Computed values

| formula | space group | theory | result | measured |
|---|---|---|---|---|
| cubic Sc₂ZnIn | #225 | AM05 | energy of formation -0.42 eV per atom | - |
| Mn2AlB2 MAB phase | Cmmm | r²SCAN+rVV10 | density of states within about 0.2 eV of the Fermi level 0.319 states/eV per atom; spin polarisation near the Fermi level 63.49 %; largest spin moment on one atom 0.528 μB | ordered moment = 0.71 μB (for Mn, 1.6 K, neutron powder diffraction) |